Calculated properties

We ran GGA-PBEsol on a 2D form of C and found that its E_vac − EF is 4.3 eV. When the (010) surface of NbWMoC3 in Amm2 (7.4 Å film) is calculated with GGA-PBE, the E_vac − EF is 4.2 eV. When a (0 0 1) slab of tetragonal AgCs2F4 (14.8 Å film) is calculated with r²SCAN, the E_vac − EF is 4.4 eV. When a film with its surfaces parallel to the (100) planes of BiIn (about 10 Å thick, with P for the outermost Bi) is calculated with GGA-PBEsol, the E_vac − EF is 4.4 eV. We ran r²SCAN on a (1 0 0) slab of Si3C2Ge in I-4m2 (8.1 Å film) (remark: doubtful) and found that its E_vac − EF is 4.5 eV. We ran GGA-PBE on a (1 0 1) slab of Ni2B in I4/mcm (4.9 Å film) and found that its E_vac − EF is 4.9 eV. We ran GGA-PBEsol on a (0 1 0) slab of CdNa in Pmmn (5.2 Å film) and found that its E_vac − EF is 3.1 eV. We ran vdW-DF-cx on the (0001) surface of Ag in R-3m (14.2 Å film) and found that its E_vac − EF is 4.6 eV. In experiments on Ag (Fm-3m), the work function is 4.35 eV (UPS). When a (001) film of PtAl (about 7 Å thick, with Ge for the outermost Al) is calculated with GGA-PBEsol, the E_vac − EF is 4.7 eV. When a (1 0 0) slab of PdCoGe2 in Pmn2_1 (8.5 Å film) is calculated with GGA-PBE, the E_vac − EF is 4.4 eV. When the (100) surface of Ga3SbS4 in I4/mmm (8.2 Å film) is calculated with LDA, the E_vac − EF is 4.5 eV. We ran GGA-PBEsol on a (1 1 0) slab of Cu in Fm-3m (3.8 Å film) and found that its E_vac − EF is 4.5 eV. Experimentally, the (110) surface of Cu (Fm-3m) has a work function of 4.7 eV (fcc, (110) face). We ran PW91 on a (11-20) slab of MoHfN2 in P-6m2 (7.2 Å film) and found that its E_vac − EF is 2.7 eV. We ran RPBE on a (0 1 0) slab of NiCoGeSi in P2_1/m (8.1 Å film) and found that its E_vac − EF is 4.3 eV. We ran GGA-PBE on a (10-10) slab of NbTa2C3 in P-3m1 (5.4 Å film) and found that its E_vac − EF is 4.4 eV. When a neutral Se-on-As antisite (6-fold site) in a sheet of As2Se3 (30-atom cell) is calculated with r²SCAN, the E_vac − EF is 4.2 eV. When a (10-10) slab of InNbScC in P6_3mc (14.1 Å film) is calculated with GGA-PBE, the E_vac − EF is 3.4 eV. We ran r2SCAN+rVV10 on a (0 0 1) slab of Zr2HfCN2 in Immm (4.9 Å film) and found that its E_vac − EF is 2.6 eV. We ran LDA on a (1 0 0) slab of CoRuGeSi in P2_1 (4.6 Å film) (remark: doubtful) and found that its E_vac − EF is 4.8 eV. We ran LDA on a (11-20) slab of InAgAu3 in P3m1 (9.2 Å film) and found that its E_vac − EF is 4.9 eV. When a (11-20) slab of Mo3WN4 in P-6m2 (7.1 Å film) is calculated with GGA-PBE, the E_vac − EF is 4.4 eV. We ran GGA-PBE on a (10-10) slab of hcp Ru in P6_3/mmc (9.3 Å film) and found that its E_vac − EF is 4.8 eV. In experiments on the (10-10) surface of Ru (P63/mmc), the work function is 4.6 eV (single crystal, (10-10) face, recommended from several methods). We ran GGA-PBEsol on a film with its surfaces parallel to the (001) planes of AuHf2 (about 12 Å thick) and found that its E_vac − EF is 4.1 eV. We ran GGA-PBE on a (1 1 0) slab of L10 PtNi in P4/mmm (11.5 Å film) and found that its E_vac − EF is 5.3 eV. We ran GGA-PBEsol on the (10-10) surface of δ′-NbN in P63/mmc (5.1 Å film) and found that its E_vac − EF is 3.6 eV. In experiments on NbN (phase not stated), the work function is 3.92 eV. When a (1 1 0) slab of WGe2 in I4/mmm (7.0 Å film) is calculated with GGA-PBE, the E_vac − EF is 4.4 eV. We ran GGA-PBE on the (110) surface of PtNi4Al5 in P4/mmm (6.1 Å film) and found that its E_vac − EF is 4.6 eV. When a (11-20) slab of CrTiC2 in R-3m (8.8 Å film) is calculated with r2SCAN+rVV10, the E_vac − EF is 4.5 eV. We ran r2SCAN+rVV10 on a film with its surfaces parallel to the (11-20) planes of ZrB2 (about 9 Å thick, with Hf for the outermost Zr) and found that its E_vac − EF is 4.4 eV. When the (010) surface of Ta2W3 in Fmmm (9.1 Å film) is calculated with GGA-PBE, the E_vac − EF is 4.8 eV. When a (0 1 0) slab of TiZrGe2 in Amm2 (3.9 Å film) is calculated with GGA-PBEsol, the E_vac − EF is 4.0 eV. We ran PBE+D3(BJ) on a 2D form of SnTiS2Se2 in P2/m (1 layer) and found that its E_vac − EF is 5.8 eV.